DFT results

Measurements on CuSeO3 (monoclinic, P21/c) at ambient pressure find an ordered moment of 0.46 μB (for Cu, 1.5 K, neutron diffraction).
Q: What does HSE06+D3(BJ) give for CuSeO₃ [P-1] (under 2 GPa pressure) (remark: not the ground state)?
A: The largest spin moment on one atom is 0.754 μB.

Task: estimate the r²SCAN+rVV10 result for FrFeF₆ [R-3m] (cell parameters taken from FrRuF₆).
Answer: largest spin moment on one atom 2.413 μB

Q: What does rVV10+U give for MnGa₂S₄ [I-4] (+3% biaxial strain parallel to (001))?
A: The largest spin moment on one atom is 4.536 μB.

Task: estimate the LDA+U result for V3MoO6 [R3] (remark: doubtful).
Answer: largest spin moment on one atom 2.307 μB